First-principles data

1. intermetallic Pd₆CuPb [P4/mmm]: r2SCAN volume 15.5 Å³/atom
2. K₃CoO₄ [Pmmm]: r2SCAN+U (remark: the magnetic order is undecided) largest atomic moment 2.28 μB, magnetisation 0.29 T, lead of parallel spins over the best other order 0.0 meV per magnetic atom
3. Fe₂BaSi₂O₈ [P321]: r2SCAN+U net moment 0.00 μB/atom
4. gadolinium manganese chloride Gd₃Mn₃Cl [P6̄m2]: PBE density 6.64 g/cm³, energy above competing phases 46 meV/atom, cohesive energy 3.87 eV/atom, states at Fermi level 0.64 per eV per atom
5. LiCaCrF6 [P-31c], element: Li: r2SCAN mean binding energy of the Li 5.19 eV per atom, mean voltage for removing all the Li 5.19 V, swelling with the Li, against the emptied crystal -0.5 %, energy above rivals with all the Li removed 5 meV per atom, specific energy as a cathode for Li 653 Wh/kg
6. cesium mercury telluride Cs₂Hg₆Te₇ [P4₂nm]: r2SCAN+rVV10 energy of formation -0.41 eV/atom
7. PtSeS [Pca2₁]: r2SCAN+rVV10 volume 21.4 Å³/atom
8. CrSeCl [Pmmn]: PBE calculated band gap 0.25 eV
9. barium lanthanum aluminum oxide BaLaAlO₄ [P4/mmm]: r2SCAN density 6.36 g/cm³, cohesive energy 6.30 eV/atom
10. LiMg2Si [Fm-3m]: PBE density 1.92 g/cm³, energy above competing phases 145 meV/atom, cohesive energy 2.33 eV/atom, states at Fermi level 0.50 per eV per atom
11. lithium tantalum boride Li₂TaB₄ [P6/mmm]: r2SCAN volume 11.1 Å³/atom
12. La2Ta2N5F [Cm]: r2SCANh net moment 0.00 μB/atom
13. SbB₃O₆ [C2]: r2SCAN+rVV10 density 3.89 g/cm³, energy above competing phases -23 meV/atom, cohesive energy 6.20 eV/atom
14. mercury gallium bromide Hg₃GaBr₄ [P1̄]: r2SCAN+rVV10 net moment 0.00 μB/atom
15. intermetallic Lu₂PtHgSn₂ [R3m]: HSE06 net moment 0.00 μB/atom
16. ThSbSe [P4/nmm]: r2SCAN energy of formation -1.45 eV/atom
17. actinium gallium oxide AcGaO₃ [R3̄c]: HSE06 volume 12.2 Å³/atom
18. NaVWO6 [P-1]: r2SCAN energy of formation -2.38 eV/atom
19. half-Heusler TiRhSb [F-43m], share: 10: HSE06 with 10% exact exchange band gap by HSE06 with 10% exact exchange 1.03 eV
20. CsCo2Te2 [Cmmm]: r2SCAN volume 27.9 Å³/atom
21. orthorhombic bismuth chromite: r2SCAN+U volume 12.3 Å³/atom; vs experimental value: BiCrO3 (C2/c): volume = 11.77 Å³/atom (80 K, diffraction)
22. TcCl₄ (technetium tetrachloride) [P2/c]: r2SCAN+rVV10 volume 24.3 Å³/atom; vs experimental value: TcCl4 (Pbca): volume = 24.14 Å³/atom (100 K, diffraction)
23. Ba(OH)₂·H₂O [Pm]: r2SCAN+rVV10 calculated least direct gap 5.26 eV
24. Sr2Bi2O3Se2 [C2]: HSE06 calculated band gap 2.18 eV